compound	symmetry	case	method	result	lab value
Mg4ZnSe5	R3m	-	r2SCAN	LTC in the direction of easiest heat flow at room temperature from the phonon Boltzmann equation at the r2SCAN level 15.36 W/m-K; κL(isotopically pure)/κL(natural) − 1 (r2SCAN, 300 K) 6.9 %	-
CuPt-ordered Ga0.5Al0.5As	-	-	r2SCAN	LTC in the direction of easiest heat flow at room temperature from the phonon Boltzmann equation at the r2SCAN level 46.25 W/m-K	-
In2CuLiTe4	I-4	-	r2SCAN+rVV10	LTC in the direction of easiest heat flow at room temperature from the phonon Boltzmann equation at the r2SCAN level 5.47 W/m-K	-
ordered CuInTe0.5S1.5	C2	-	r2SCAN	LTC in the direction of easiest heat flow at room temperature from the phonon Boltzmann equation at the r2SCAN level 6.75 W/m-K	-
BeCd3O4	Pmn21	-	r2SCAN	LTC in the direction of easiest heat flow at room temperature from the phonon Boltzmann equation at the r2SCAN level 5.69 W/m-K	-
Sr2TeBr2	P-3m1	-	r2SCAN+rVV10	LTC in the direction of easiest heat flow at room temperature from the phonon Boltzmann equation at the r2SCAN level 1.18 W/m-K	-
ScTlS2	P63/mmc	-	r2SCAN	LTC in the direction of easiest heat flow at room temperature from the phonon Boltzmann equation at the r2SCAN level 2.91 W/m-K; κL(isotopically pure)/κL(natural) − 1 (r2SCAN, 300 K) 0.39 %	-
AgIn5Te8	P-42m	-	r2SCAN	LTC in the direction of easiest heat flow at room temperature from the phonon Boltzmann equation at the r2SCAN level 2.27 W/m-K	-
Mg7SiN6	Ibam	-	r2SCAN	LTC in the direction of easiest heat flow at room temperature from the phonon Boltzmann equation at the r2SCAN level 8.91 W/m-K	-
Mg2SrF6	P-31m	-	r2SCAN	LTC in the direction of easiest heat flow at room temperature from the phonon Boltzmann equation at the r2SCAN level 5.94 W/m-K	-
ordered Mg0.75Cd0.125Zn0.125O	P4/mmm	-	r2SCAN	LTC in the direction of easiest heat flow at room temperature from the phonon Boltzmann equation at the r2SCAN level 11.66 W/m-K	-
NbAlO4	P2/c	temperature: 300	r2SCAN	LTC in the direction of easiest heat flow at room temperature from the phonon Boltzmann equation at the r2SCAN level 12.79 W/m-K; isotopically pure average lattice thermal conductivity at room temperature (r2SCAN, BTE) 10.14 W/m-K; relative weight of four-phonon processes in the scattering of heat-conducting phonons at room temperature (r2SCAN Boltzmann transport) 3.6 %; κ-weighted median phonon MFP (r2SCAN, BTE, 300 K) 27.5 nm; κL along a at room temperature (BTE, r2SCAN) 11.27 W/m-K; κph(300 K) parallel to b from the Peierls–Boltzmann equation at the r²SCAN level 6.80 W/m-K	NbAlO4 (C2/m): thermal conductivity 2 W/(m K) (polycrystal, 90.6% dense, 298 K, laser flash with DSC heat capacity)
Mg2GaSbO6	R3	temperature: 300, grain: 20	r2SCAN	LTC in the direction of easiest heat flow at room temperature from the phonon Boltzmann equation at the r2SCAN level 11.29 W/m-K; isotopically pure average lattice thermal conductivity at room temperature (r2SCAN, BTE) 11.06 W/m-K; relative weight of four-phonon processes in the scattering of heat-conducting phonons at room temperature (r2SCAN Boltzmann transport) 3.5 %; κ-weighted median phonon MFP (r2SCAN, BTE, 300 K) 65.5 nm; κL along a at room temperature (BTE, r2SCAN) 11.29 W/m-K; κph(300 K) parallel to b from the Peierls–Boltzmann equation at the r²SCAN level 11.29 W/m-K	-
orthorhombic SiSe2	Ibam	-	r2SCAN+rVV10	LTC in the direction of easiest heat flow at room temperature from the phonon Boltzmann equation at the r2SCAN level 15.14 W/m-K	-
TaBa3As3O	Pnma	-	r2SCAN+rVV10	LTC in the direction of easiest heat flow at room temperature from the phonon Boltzmann equation at the r2SCAN level 2.63 W/m-K	-
InZn3AgS5	P1	-	r2SCAN	LTC in the direction of easiest heat flow at room temperature from the phonon Boltzmann equation at the r2SCAN level 4.24 W/m-K	-
Ba2Sn3O8	C2/m	-	r2SCAN	LTC in the direction of easiest heat flow at room temperature from the phonon Boltzmann equation at the r2SCAN level 8.08 W/m-K	-
SiTeS	P-1	temperature: 300	r2SCAN+rVV10	LTC in the direction of easiest heat flow at room temperature from the phonon Boltzmann equation at the r2SCAN level 7.55 W/m-K; isotopically pure average lattice thermal conductivity at room temperature (r2SCAN, BTE) 3.29 W/m-K; relative weight of four-phonon processes in the scattering of heat-conducting phonons at room temperature (r2SCAN Boltzmann transport) 22.4 %; κ-weighted median phonon MFP (r2SCAN, BTE, 300 K) 16.8 nm; κL along a at room temperature (BTE, r2SCAN) 2.55 W/m-K; κph(300 K) parallel to b from the Peierls–Boltzmann equation at the r²SCAN level 7.55 W/m-K	-
La2(CN2)3	C2/m	-	r2SCAN	LTC in the direction of easiest heat flow at room temperature from the phonon Boltzmann equation at the r2SCAN level 7.67 W/m-K	-
Sr3Rh(CN)3	P63/m	-	r2SCAN	LTC in the direction of easiest heat flow at room temperature from the phonon Boltzmann equation at the r2SCAN level 2.49 W/m-K	-
ZnHg2Te3	Imm2	temperature: 300	r2SCAN+rVV10	LTC in the direction of easiest heat flow at room temperature from the phonon Boltzmann equation at the r2SCAN level 0.94 W/m-K; isotopically pure average lattice thermal conductivity at room temperature (r2SCAN, BTE) 0.80 W/m-K; relative weight of four-phonon processes in the scattering of heat-conducting phonons at room temperature (r2SCAN Boltzmann transport) 34.5 %; κ-weighted median phonon MFP (r2SCAN, BTE, 300 K) 22.9 nm; κL along a at room temperature (BTE, r2SCAN) 0.94 W/m-K; κph(300 K) parallel to b from the Peierls–Boltzmann equation at the r²SCAN level 0.67 W/m-K	-
AlZnPS	R3m	-	r2SCAN	LTC in the direction of easiest heat flow at room temperature from the phonon Boltzmann equation at the r2SCAN level 22.66 W/m-K; κL(isotopically pure)/κL(natural) − 1 (r2SCAN, 300 K) 3.78 %	-
KP	P212121	-	r2SCAN	LTC in the direction of easiest heat flow at room temperature from the phonon Boltzmann equation at the r2SCAN level 1.62 W/m-K	-
Li2Zn2W2O9	P-3c1	-	r2SCAN+rVV10	LTC in the direction of easiest heat flow at room temperature from the phonon Boltzmann equation at the r2SCAN level 2.01 W/m-K	-
Ba2Hf7O16	R-3	-	r2SCAN	LTC in the direction of easiest heat flow at room temperature from the phonon Boltzmann equation at the r2SCAN level 6.15 W/m-K	-
ScAuS2	R-3m	-	r2SCAN	LTC in the direction of easiest heat flow at room temperature from the phonon Boltzmann equation at the r2SCAN level 9.56 W/m-K; proportion of κ_lat remaining with grain-boundary scattering in 50 nm grains at room temperature (r²SCAN meta-GGA) 55.1 %	-
Y2BaTe4	Pnma	-	r2SCAN+rVV10	LTC in the direction of easiest heat flow at room temperature from the phonon Boltzmann equation at the r2SCAN level 2.80 W/m-K	-
WBi2O6	Aea2	temperature: 300	r2SCAN	LTC in the direction of easiest heat flow at room temperature from the phonon Boltzmann equation at the r2SCAN level 2.39 W/m-K; isotopically pure average lattice thermal conductivity at room temperature (r2SCAN, BTE) 1.97 W/m-K; relative weight of four-phonon processes in the scattering of heat-conducting phonons at room temperature (r2SCAN Boltzmann transport) 11.4 %; κ-weighted median phonon MFP (r2SCAN, BTE, 300 K) 3.1 nm; κL along a at room temperature (BTE, r2SCAN) 2.29 W/m-K; κph(300 K) parallel to b from the Peierls–Boltzmann equation at the r²SCAN level 1.22 W/m-K	-
Y6TeO12	R-3	-	r2SCAN	LTC in the direction of easiest heat flow at room temperature from the phonon Boltzmann equation at the r2SCAN level 7.70 W/m-K	-
Al4Y4O11	P1	-	r2SCAN	LTC in the direction of easiest heat flow at room temperature from the phonon Boltzmann equation at the r2SCAN level 10.40 W/m-K	-
wurtzite CdO	-	-	r2SCAN	LTC in the direction of easiest heat flow at room temperature from the phonon Boltzmann equation at the r2SCAN level 17.42 W/m-K	-
mullite-type Al4Bi2O9	-	-	r2SCAN	LTC in the direction of easiest heat flow at room temperature from the phonon Boltzmann equation at the r2SCAN level 9.48 W/m-K	-